First-principles data

Compound; Space group; Case; Method; Remark; Result; measured
Li2FeO3; C2/m; -1% (001) biaxial strain; vdW-DF; -; "mean density of states in a window of roughly ±0.4 eV centred on E_F 0.420 states/eV per atom; largest on-site spin moment 1.696 μ_B"; -
TaWMo2P4; Pmm2; -; PET-OMat-S (machine-learned potential); -; incompressibility 211 GPa; -
stannite Cu2ZnGeS4; I-42m; at 4 GPa; PBE0; -; calculated smallest valence-to-conduction band gap at the same k-point 2.569 eV; Cu2ZnGeS4 (stannite, I-42m) at ambient pressure: band gap = 2.25 eV (300 K, direct)
La2PbS4; I-42d; under uniaxial strain of +1.5% in the [110] direction; DFT-PBE; -; calculated E_g 2.13 eV; -
HfWO5; I4mm; -; vdW-DF; doubtful; conduction-band effective mass 0.46 m0; -
LuPtIn2; P4/mmm; -; PET-OMat-S (machine-learned potential); -; incompressibility 87 GPa; -
BaFe2S3; Cmcm; strained +1.5% in shear between [100] and [001]; DFT-PBEsol; -; "mean nearest-neighbour distance 2.304 angstrom; min. Ba–1NN distance 3.165 angstrom; maximum distance from Ba to its first-shell neighbors 3.810 angstrom"; -
In3Al2P5; I-4m2; -; r²SCAN+D4; -; conduction-band effective mass 0.26 m0; -
HfZrSe4; Pc; -; DFT-PBEsol; -; heat of formation -1.25 eV/atom; -
W3Mo; P2/m; -; DFT-PBE; -; "mean density of states in a window of roughly ±0.2 eV centred on E_F 0.475 states/eV per atom; mean Fermi velocity ⟨v_F⟩ 7.343 10⁵ m/s"; -
TaP; P-62m; -; DFT-PBE; -; calculated E_g 0.00 eV; TaP (I41md): band gap = 0 eV (metallic, no gap)
Ca2Mg3Si; R-3m; -; revPBE; -; mean density of states in a window of roughly ±0.2 eV centred on E_F 0.667 states/eV per atom; -
HfTiO2; P321; -; CHGNet 0.3.0 (machine-learned potential); -; V/N 11.9 A^3/atom; -
In6Se7; P21/m; under 6 GPa; revPBE+D3(BJ); -; mean density of states in a window of roughly ±0.4 eV centred on E_F 0.148 states/eV per atom; -
CdZnSnO4; Pmma; -1.6% (001) biaxial strain; SevenNet-0 (machine-learned potential); -; "E_strain 3.758 meV per atom; average in-plane normal stress (+ tensile, − compressive) -2.832 GPa"; -
SnGeSi6O16; C2; -1% biaxial strain in the (010) plane; HSE06@PBE; -; calculated E_g 5.86 eV; -